DFT results

When orthorhombic In2SnMoO8 in #65 is calculated with r2SCAN, the computed widest gap in the density of states around E_F is 1.239 eV and the computed energy of the lowest unoccupied state relative to the highest occupied state is 1.239 eV.
We ran HSE12 on a neutral selenium vacancy (site 3 of 4) in orthorhombic Hg2Zn5Se7 in #44 (28-atom cell) and found that its computed widest gap in the density of states around E_F is 2.093 eV and its computed energy of the lowest unoccupied state relative to the highest occupied state is 2.093 eV.
When a cadmium-on-gallium substitution in orthorhombic K2LiGaAs2 in #64 (1 in 4) is calculated with HSE06, the computed widest gap in the density of states around E_F is 1.430 eV and the computed energy of the lowest unoccupied state relative to the highest occupied state is 0.000 eV.
When a nanosheet of ZrTeHI is calculated with PBEsol, the computed widest gap in the density of states around E_F is 1.586 eV and the computed energy of the lowest unoccupied state relative to the highest occupied state is 1.586 eV.
We ran B3LYP on a gadolinium-on-tantalum substitution in M'-yttrium tantalate (1 in 4) and found that its computed widest gap in the density of states around E_F is 3.734 eV, its computed energy of the lowest unoccupied state relative to the highest occupied state is 1.916 eV, its total spin moment m_s of the cell is 5 μB and its highest spin magnetic moment among all atomic sites is 6.809 μB. In experiments on YTaO4 (P2/c), the optical gap is 5.1 eV (at an unstated temperature, from absorption and luminescence, on a powder).
When a neutral silicon vacancy in monoclinic lutetium pyrosilicate (Lu2Si2O7) in #14 (44-atom cell) is calculated with r2SCAN+D3(BJ)-ATM, the computed widest gap in the density of states around E_F is 3.518 eV and the computed energy of the lowest unoccupied state relative to the highest occupied state is 1.215 eV. Measurements on undoped Lu2Si2O7 (C2/m) find an optical gap of 7.15 eV (10 K, exciton peak in synchrotron VUV luminescence excitation).
When a sulfur-on-fluorine substitution in tetragonal KFeFCl2 in #123 (1 in 6) is calculated with PBE0 (remark: doubtful), the computed widest gap in the density of states around E_F is 2.493 eV.
When rhombohedral thallium tin trichloride (TlSnCl3) in #161 is calculated with LDA, the computed widest gap in the density of states around E_F is 2.631 eV and the computed energy of the lowest unoccupied state relative to the highest occupied state is 2.631 eV.
When Ge substituting for Si in Ba3SiO5 in I4/mcm (1 in 8) is calculated with RS-DDH, the computed widest gap in the density of states around E_F is 5.961 eV and the computed energy of the lowest unoccupied state relative to the highest occupied state is 5.961 eV.
When a neutral aluminum antisite on the boron site in monoclinic GaAlBN3 in #9 (36-atom cell) is calculated with HSE06, the computed widest gap in the density of states around E_F is 5.380 eV and the computed energy of the lowest unoccupied state relative to the highest occupied state is 5.380 eV.
We ran MGGAC on monoclinic tritin tetroxide (Sn3O4) in #14 and found that its computed widest gap in the density of states around E_F is 2.129 eV and its computed energy of the lowest unoccupied state relative to the highest occupied state is 2.129 eV. Experiment gives Sn3O4 (P21/c) a band gap of 2.61 eV (nanostructure, diffuse reflectance).
When a bismuth-on-tellurium substitution (site 6 of 6) in monoclinic Be2HgZn3Te6 in #8 (1 in 18) is calculated with MGGAC, the computed widest gap in the density of states around E_F is 1.810 eV and the computed energy of the lowest unoccupied state relative to the highest occupied state is 0.000 eV.
When Si substituting for Ge (site 1 of 2) in ZrTiGe2O8 in P2 (1 in 4) is calculated with HSE06, the computed widest gap in the density of states around E_F is 4.403 eV and the computed energy of the lowest unoccupied state relative to the highest occupied state is 4.403 eV.
When a tellurium-on-antimony substitution (site 3 of 4) in monoclinic In3AlAs2Sb2 in #8 (1 in 8) is calculated with HSE06, the computed widest gap in the density of states around E_F is 0.258 eV and the computed energy of the lowest unoccupied state relative to the highest occupied state is 0.000 eV.
When orthorhombic magnesium orthovanadate (Mg3V2O8) in #64 is calculated with HSE06, the computed widest gap in the density of states around E_F is 4.950 eV and the computed energy of the lowest unoccupied state relative to the highest occupied state is 4.950 eV. Experimentally, it has an optical gap of 3.85 eV (fundamental absorption boundary, optical absorption).
We ran PBEsol on a lutetium-on-scandium substitution (site 1 of 2) in rhombohedral Sc4In3N7 in #146 (25% Lu) and found that its computed widest gap in the density of states around E_F is 1.780 eV and its computed energy of the lowest unoccupied state relative to the highest occupied state is 1.780 eV.
We ran HSE06 on a neutral sulfur vacancy (site 3 of 4) in trigonal GeSb4S7 in #164 (36-atom cell) and found that its computed widest gap in the density of states around E_F is 0.557 eV and its computed energy of the lowest unoccupied state relative to the highest occupied state is 0.557 eV.
We ran rSCAN on rock-salt CdS in Fm-3m and found that its computed widest gap in the density of states around E_F is 0.717 eV and its computed energy of the lowest unoccupied state relative to the highest occupied state is 0.717 eV. Measurements on CdS (wurtzite, P63mc) find a band gap of 2.45 eV (direct).
When a neutral phosphorus antisite on the sulfur site (site 5 of 6) in triclinic NaYP2S6 in #2 (40-atom cell) is calculated with DD-r2SCANH (remark: doubtful), the computed widest gap in the density of states around E_F is 2.553 eV.
When a calcium-on-scandium substitution in tetragonal Sc2CdSe4 in #141 (1 in 8) is calculated with r2SCAN, the computed widest gap in the density of states around E_F is 0.955 eV and the computed energy of the lowest unoccupied state relative to the highest occupied state is 0.000 eV.
We ran DSH on a magnesium-on-indium substitution (5-fold site) in rhombohedral Cd3In2O6 in #160 (1 in 6) and found that its computed widest gap in the density of states around E_F is 1.137 eV and its computed energy of the lowest unoccupied state relative to the highest occupied state is 0.000 eV.
When an indium-on-tin substitution in wurtzstannite CZTS (1 in 4) is calculated with LDA, the computed widest gap in the density of states around E_F is 0.574 eV and the computed energy of the lowest unoccupied state relative to the highest occupied state is 0.000 eV.
We ran HSE06 on trigonal InSiTe3 in #162 and found that its computed widest gap in the density of states around E_F is 0.969 eV and its computed energy of the lowest unoccupied state relative to the highest occupied state is 0.969 eV.
We ran HSE06 on a neutral oxygen vacancy (next to 1 Ni and 2 U) in orthorhombic UNiO4 in #74 (24-atom cell) (remark: doubtful) and found that its computed widest gap in the density of states around E_F is 0.799 eV, its computed energy of the lowest unoccupied state relative to the highest occupied state is 0.799 eV, its total spin moment m_s of the cell is 6 μB and its highest spin magnetic moment among all atomic sites is 1.711 μB.